Calculated properties

Calculations on ordered Hf0.25Zr0.75C in #221 with r2SCAN meta-GGA yield a lattice constant a of 4.693 Å, a density of 8.036 g/cm³ and a mean distance to the nearest neighbour of 2.347 Å.

With PBE+U, we obtain for Hf2O13Pb4V2 in #44 a lattice constant a of 7.392 Å, a lattice constant b of 7.513 Å and a lattice constant c of 10.67 Å.

Calculations on cubic MgO6Sr2W with DFT (PBEsol) yield a lattice constant a of 7.901 Å, a density of 6.456 g/cm³ and a mean distance to the nearest neighbour of 2.105 Å.

Calculations on Co2CuAl3 in C2/m with DFT (PBE) yield a lattice constant a of 11.11 Å, a lattice constant b of 2.739 Å, a lattice constant c of 5.063 Å, a density of 5.697 g/cm³, a mean distance to the nearest neighbour of 2.486 Å and a β of the conventional cell of 97.01 °.

Calculations on OZn in #123 (+1.2% isotropic strain within the (001) plane) with rVV10 yield a lattice constant a of 2.894 Å, a lattice constant c of 3.521 Å, a density of 4.580 g/cm³, a mean distance to the nearest neighbour of 2.047 Å, a shortest distance from Zn to its first shell of neighbours of 2.047 Å and a longest distance from Zn to its first shell of neighbours of 2.047 Å. In the lab, unstrained OZn (wurtzite, P63mc) shows a density of 5.67 g/cm³ (300 K).

With DFT (PBE), we obtain for InGaO3 in Cm (+3% biaxial strain in the (100) plane) a lattice constant a of 12.05 Å, a lattice constant b of 3.323 Å, a lattice constant c of 6.640 Å, a density of 6.073 g/cm³, a mean distance to the nearest neighbour of 1.987 Å and a shortest distance from Ga to its first shell of neighbours of 1.909 Å.

With r2SCAN meta-GGA, we obtain for antifluorite Mg2Pb (at p = 4.5 GPa) a lattice constant a of 6.624 Å, a density of 5.845 g/cm³, a mean distance to the nearest neighbour of 2.868 Å, a shortest distance from Pb to its first shell of neighbours of 2.868 Å, a longest distance from Pb to its first shell of neighbours of 2.868 Å and a change in volume of -8.381 %. Measurements on Mg2Pb (Fm-3m) at ambient pressure find a = 6.86 Å. Measurements on Mg2Pb (antifluorite, Fm-3m) at ambient pressure find a density of 5.1 g/cm³.

Calculations on Ag2AlCu in #156 (uniaxial strain ε = -0.8% along [11-20]) with DFT (PBEsol) yield a lattice constant a of 2.832 Å, a lattice constant c of 8.683 Å, a density of 8.482 g/cm³, a mean distance to the nearest neighbour of 2.620 Å, a shortest distance from Cu to its first shell of neighbours of 2.519 Å and a longest distance from Cu to its first shell of neighbours of 2.832 Å.

Calculations on Hf2MgO6Zn in #146 (-2.4% isotropic strain within the (0001) plane) with r2SCAN meta-GGA yield a lattice constant a of 5.177 Å, a lattice constant c of 14.34 Å, a density of 8.125 g/cm³, a mean distance to the nearest neighbour of 2.003 Å, a shortest distance from Zn to its first shell of neighbours of 2.031 Å and a longest distance from Zn to its first shell of neighbours of 2.246 Å.

Calculations on FeMnTe2 in #164 (uniaxial strain ε = -1% along [0001]) with DFT (PBE) yield a lattice constant a of 4.153 Å, a lattice constant c of 5.272 Å, a density of 7.716 g/cm³, a mean distance to the nearest neighbour of 2.655 Å, a shortest distance from Te to its first shell of neighbours of 2.674 Å and a longest distance from Te to its first shell of neighbours of 2.803 Å.

Calculations on MgLa2S4 in Fd-3m with DFT (PBEsol) yield a lattice constant a of 11.53 Å, a density of 3.731 g/cm³, a mean distance to the nearest neighbour of 2.627 Å, a shortest distance from La to its first shell of neighbours of 2.861 Å and a longest distance from La to its first shell of neighbours of 2.861 Å.

Calculations on B2CrFO4 in #145 with PBE+U yield a lattice constant a of 6.230 Å and a lattice constant c of 6.524 Å.

Calculations on ZrTi2GeO8 in Cm with DFT-LDA yield a lattice constant a of 10.57 Å, a lattice constant b of 3.772 Å, a lattice constant c of 7.536 Å, a density of 4.609 g/cm³, a mean distance to the nearest neighbour of 1.908 Å and a β of the conventional cell of 111.6 °.

Calculations on Fe6Ga6Hf in #71 with DFT-LDA yield a lattice constant a of 4.863 Å, a lattice constant b of 8.113 Å, a lattice constant c of 8.362 Å, a density of 9.381 g/cm³ and a mean distance to the nearest neighbour of 2.467 Å.

Calculations on BiLaO3 in #161 (uniaxial strain ε = +1% along [0001]) with DFT (PBEsol) yield a lattice constant a of 6.221 Å, a lattice constant c of 14.97 Å, a density of 7.858 g/cm³, a mean distance to the nearest neighbour of 2.292 Å, a shortest distance from La to its first shell of neighbours of 2.369 Å and a longest distance from La to its first shell of neighbours of 2.487 Å.

Calculations on NbO2 in #141 (-1.5% isotropic strain within the (001) plane) with DFT (PBEsol) yield a lattice constant a of 3.942 Å, a lattice constant c of 8.751 Å, a density of 6.101 g/cm³, a mean distance to the nearest neighbour of 1.971 Å, a shortest distance from Nb to its first shell of neighbours of 1.971 Å and a longest distance from Nb to its first shell of neighbours of 2.150 Å. Measurements on unstrained NbO2 (tetragonal, I41/a) find a density of 5.951 g/cm³ (298 K, X-ray density).

Calculations on MoN4TiZr2 in #119 (+2% isotropic strain within the (001) plane) with r2SCAN meta-GGA yield a lattice constant a of 4.550 Å, a lattice constant c of 8.745 Å, a density of 7.013 g/cm³, a mean distance to the nearest neighbour of 2.165 Å, a shortest distance from Mo to its first shell of neighbours of 2.196 Å and a longest distance from Mo to its first shell of neighbours of 2.276 Å.

With r2SCAN meta-GGA, we obtain for N2NaNb in #166 (+2% isotropic strain within the (0001) plane) a lattice constant a of 3.187 Å, a lattice constant c of 16.72 Å, a density of 4.873 g/cm³, a mean distance to the nearest neighbour of 2.226 Å, a shortest distance from Na to its first shell of neighbours of 2.517 Å and a longest distance from Na to its first shell of neighbours of 2.517 Å. When unstrained N2NaNb (R-3m) is measured, a = 3.144, c = 16.942 Å (single crystal, single-crystal diffraction).

With DFT (PBEsol), we obtain for ordered Hf0.5Ti0.5B in #26 (-3% isotropic strain within the (001) plane) a lattice constant a of 3.028 Å, a lattice constant b of 4.595 Å, a lattice constant c of 6.386 Å, a density of 9.268 g/cm³, a mean distance to the nearest neighbour of 2.087 Å and a shortest distance from Hf to its first shell of neighbours of 2.417 Å.

With DFT (PBE), we obtain for TiRu2Ag in Fm-3m a lattice constant a of 6.234 Å, a density of 9.811 g/cm³ and a mean distance to the nearest neighbour of 2.699 Å.

With PBE+U, we obtain for Na3V2NiO6 in P-1 a lattice constant a of 3.071 Å, a lattice constant b of 6.440 Å and a lattice constant c of 7.055 Å.

With DFT (PBEsol), we obtain for YCu in Pm-3m a lattice constant a of 3.429 Å, a density of 6.281 g/cm³ and a mean distance to the nearest neighbour of 2.969 Å. In the lab, it shows a = 3.477 Å (CsCl type).

Calculations on ordered Ge0.125Si0.875 in #35 (at p = 3 GPa) with DFT (PBE) yield a lattice constant a of 3.851 Å, a lattice constant b of 9.376 Å, a lattice constant c of 9.439 Å, a density of 2.623 g/cm³, a mean distance to the nearest neighbour of 2.343 Å and a shortest distance from Si to its first shell of neighbours of 2.331 Å.

With PBE+D3(BJ), we obtain for Mo3ReS8 in #25 (uniaxial strain ε = -3% along [100]) a lattice constant a of 3.038 Å, a lattice constant b of 12.12 Å, a lattice constant c of 5.483 Å, a density of 6.007 g/cm³, a mean distance to the nearest neighbour of 2.384 Å and a shortest distance from Mo to its first shell of neighbours of 2.382 Å.

With DFT (PBEsol), we obtain for TlInAsBr in Fmmm a lattice constant a of 7.053 Å, a lattice constant b of 10.83 Å, a lattice constant c of 11.64 Å, a density of 7.082 g/cm³, a mean distance to the nearest neighbour of 2.847 Å and a shortest distance from As to its first shell of neighbours of 2.648 Å.

With PBE+D3(BJ), we obtain for MoVS2Se2 in P3m1 (-1.5% biaxial strain in the (0001) plane) a lattice constant a of 3.166 Å, a lattice constant c of 12.21 Å, a density of 5.779 g/cm³, a mean distance to the nearest neighbour of 2.405 Å, a shortest distance from S to its first shell of neighbours of 2.326 Å and a longest distance from S to its first shell of neighbours of 2.392 Å.

Calculations on Ru2B3 in P63/mmc with DFT (PBEsol) yield a lattice constant a of 2.892 Å, a lattice constant c of 12.75 Å, a density of 8.439 g/cm³, a mean distance to the nearest neighbour of 2.044 Å, a shortest distance from B to its first shell of neighbours of 1.845 Å and a longest distance from B to its first shell of neighbours of 2.180 Å. In experiments on it, a = 2.905, c = 12.816 Å (neutron powder diffraction) and the density is 8.32 g/cm³ (hexagonal, theoretical density).

Calculations on Cs3F12KV2 in #115 with PBE+U yield a lattice constant a of 6.520 Å and a lattice constant c of 8.722 Å.

Calculations on Al in Fm-3m with DFT (PBEsol) yield a lattice constant a of 4.012 Å, a density of 2.775 g/cm³ and a mean distance to the nearest neighbour of 2.837 Å. Measurements on it find a = 4.05 Å (99.971% purity) and a density of 2.7 g/cm³ (fcc).

Calculations on PdNiSn2 in Pmc21 with DFT (PBEsol) yield a lattice constant a of 3.844 Å, a lattice constant b of 6.217 Å, a lattice constant c of 5.923 Å, a density of 9.445 g/cm³, a mean distance to the nearest neighbour of 2.574 Å and a shortest distance from Sn to its first shell of neighbours of 2.547 Å.

With DFT (PBEsol), we obtain for GeMoSi in #62 (-1.2% isotropic strain within the (001) plane) a lattice constant a of 6.125 Å, a lattice constant b of 3.324 Å, a lattice constant c of 8.539 Å, a density of 7.514 g/cm³, a mean distance to the nearest neighbour of 2.522 Å and a shortest distance from Ge to its first shell of neighbours of 2.496 Å.

With DFT (PBE), we obtain for ordered Sn0.5Si0.5O2 in #65 (at p = 2 GPa) a lattice constant a of 6.307 Å, a lattice constant b of 6.478 Å, a lattice constant c of 2.970 Å, a density of 5.770 g/cm³, a mean distance to the nearest neighbour of 1.848 Å and a shortest distance from Sn to its first shell of neighbours of 2.030 Å.